Simulation summary

CuAu-type GaInP2, (001) in-plane biaxial strain of +2%; DFT-PBEsol; elastic stiffness c13: 52.43 GPa; elastic stiffness c33: 98.69 GPa; elastic stiffness c44: 51.49 GPa; strain energy per atom: 5.847 meV atom⁻¹; mean in-plane stress σ_∥ (positive = tensile): 2.039 GPa; Poisson's ratio from the Hill-averaged bulk and shear moduli: 0.259
NiAs-type NiSb; DFT-PBEsol; elastic stiffness c13: 89.38 GPa; elastic stiffness c33: 203.0 GPa; elastic stiffness c44: 70.66 GPa; Poisson's ratio from the Hill-averaged bulk and shear moduli: 0.308; longitudinal wave speed c_L in a polycrystal: 4.801 km s⁻¹; polycrystalline transverse sound velocity: 2.530 km s⁻¹
tetragonal TiH2, under an applied pressure of 12 GPa; DFT-PBEsol; elastic stiffness c13: 163.1 GPa; elastic stiffness c33: 219.5 GPa; elastic stiffness c44: 34.65 GPa; Poisson's ratio from the Hill-averaged bulk and shear moduli: 0.407; longitudinal wave speed c_L in a polycrystal: 7.616 km s⁻¹; polycrystalline transverse sound velocity: 3.009 km s⁻¹
AlRhRuNb (space group P4mm, tetragonal); DFT-PBEsol; elastic stiffness c13: 192.1 GPa; elastic stiffness c33: 306.1 GPa; elastic stiffness c44: 110.7 GPa; direction-averaged Drude plasma frequency: 4.899 eV; ħω_p,ab: 5.050 eV; free-carrier plasma energy in the c direction: 4.583 eV
w-AlN, (0001) in-plane biaxial strain of +1.5%; DFT-PBEsol; elastic stiffness c13: 102.3 GPa; elastic stiffness c33: 313.4 GPa; elastic stiffness c44: 116.2 GPa; strain energy per atom: 6.335 meV atom⁻¹; mean in-plane stress σ_∥ (positive = tensile): 6.380 GPa; Poisson's ratio from the Hill-averaged bulk and shear moduli: 0.238 [measured: unstrained AlN (P63mc): C13 = 100 GPa, C33 = 388.5 GPa (single crystal, ultrasonic pulse-echo), C44 = 124.6 GPa (single crystal, 300 K), Poisson's ratio = 0.24 (ceramic, substrate material)]
MoVNb (space group I4mm, tetragonal); DFT-r2SCAN; elastic stiffness c13: 147.8 GPa; elastic stiffness c33: 319.8 GPa; elastic stiffness c44: 5.53 GPa; Poisson's ratio from the Hill-averaged bulk and shear moduli: 0.445; longitudinal wave speed c_L in a polycrystal: 5.281 km s⁻¹; polycrystalline transverse sound velocity: 1.657 km s⁻¹ [measured: MoVNb (alloy, Im-3m): Poisson's ratio = 0.375 (Hill average of constants from in-situ neutron diffraction)]
InB2N3 (space group P3m1, trigonal); DFT (LDA); elastic stiffness c13: 122.0 GPa; elastic stiffness c33: 721.0 GPa; elastic stiffness c44: 105.5 GPa; Poisson's ratio from the Hill-averaged bulk and shear moduli: 0.286; longitudinal wave speed c_L in a polycrystal: 8.354 km s⁻¹; polycrystalline transverse sound velocity: 4.571 km s⁻¹
α-Ti (space group P63/mmc, hexagonal); DFT-PBEsol; elastic stiffness c13: 82.42 GPa; elastic stiffness c33: 200.3 GPa; elastic stiffness c44: 41.81 GPa; Poisson's ratio from the Hill-averaged bulk and shear moduli: 0.333; longitudinal wave speed c_L in a polycrystal: 6.120 km s⁻¹; polycrystalline transverse sound velocity: 3.065 km s⁻¹ [measured: C13 = 69 GPa (hcp, single crystal, 298 K), C33 = 183 GPa (hcp, single crystal, 298 K), C44 = 46.5 GPa (α (hcp), single crystal, 298 K), Poisson's ratio = 0.31 (polycrystal, 298 K, typical value, isotropic), longitudinal speed of sound = 6000 m/s, or 6 km/s (mean value), transverse speed of sound = 3.039 km/s (hcp, polycrystal, textured rolled and annealed plate)]
MoP (space group P-6m2), at 6 GPa; DFT-PBEsol; elastic stiffness c13: 189.3 GPa; elastic stiffness c33: 557.9 GPa; elastic stiffness c44: 200.1 GPa; Poisson's ratio from the Hill-averaged bulk and shear moduli: 0.254; longitudinal wave speed c_L in a polycrystal: 7.856 km s⁻¹; polycrystalline transverse sound velocity: 4.511 km s⁻¹
MgZn2O3 (space group I-4m2); DFT-PBEsol; elastic stiffness c13: 123.7 GPa; elastic stiffness c33: 155.9 GPa; elastic stiffness c44: 67.26 GPa; Poisson's ratio from the Hill-averaged bulk and shear moduli: 0.364; longitudinal wave speed c_L in a polycrystal: 6.348 km s⁻¹; polycrystalline transverse sound velocity: 2.938 km s⁻¹
InScN2 (space group P4/mmm, tetragonal); DFT-PBEsol; elastic stiffness c13: 128.1 GPa; elastic stiffness c33: 309.9 GPa; elastic stiffness c44: 130.1 GPa; Poisson's ratio from the Hill-averaged bulk and shear moduli: 0.242; longitudinal wave speed c_L in a polycrystal: 7.367 km s⁻¹; polycrystalline transverse sound velocity: 4.295 km s⁻¹
NbAs (space group P-6m2, hexagonal); DFT (LDA); elastic stiffness c13: 152.0 GPa; elastic stiffness c33: 370.7 GPa; elastic stiffness c44: 189.9 GPa; Poisson's ratio from the Hill-averaged bulk and shear moduli: 0.249; longitudinal wave speed c_L in a polycrystal: 6.323 km s⁻¹; polycrystalline transverse sound velocity: 3.657 km s⁻¹
ScSe (space group P63/mmc, hexagonal), in the unit cell of ScTe; DFT-r2SCAN; elastic stiffness c13: 22.64 GPa; elastic stiffness c33: 70.47 GPa; elastic stiffness c44: 27.88 GPa; Poisson's ratio from the Hill-averaged bulk and shear moduli: 0.159; longitudinal wave speed c_L in a polycrystal: 3.862 km s⁻¹; polycrystalline transverse sound velocity: 2.460 km s⁻¹
MgGeN2 (space group R-3m, rhombohedral); DFT-PBEsol; elastic stiffness c13: 53.87 GPa; elastic stiffness c33: 433.3 GPa; elastic stiffness c44: 131.3 GPa; Poisson's ratio from the Hill-averaged bulk and shear moduli: 0.193; longitudinal wave speed c_L in a polycrystal: 8.560 km s⁻¹; polycrystalline transverse sound velocity: 5.281 km s⁻¹
ZnMgSe2 (space group P3m1, trigonal), (0001) in-plane biaxial strain of -0.5%; DFT-PBEsol; elastic stiffness c13: 38.12 GPa; elastic stiffness c33: 99.55 GPa; elastic stiffness c44: 14.83 GPa; strain energy per atom: 0.524 meV atom⁻¹; mean in-plane stress σ_∥ (positive = tensile): -0.511 GPa; Poisson's ratio from the Hill-averaged bulk and shear moduli: 0.350
Cd2BeSe3 (space group I-4m2); DFT-PBEsol; elastic stiffness c13: 51.29 GPa; elastic stiffness c33: 87.70 GPa; elastic stiffness c44: 25.47 GPa; Poisson's ratio from the Hill-averaged bulk and shear moduli: 0.343; longitudinal wave speed c_L in a polycrystal: 4.006 km s⁻¹; polycrystalline transverse sound velocity: 1.960 km s⁻¹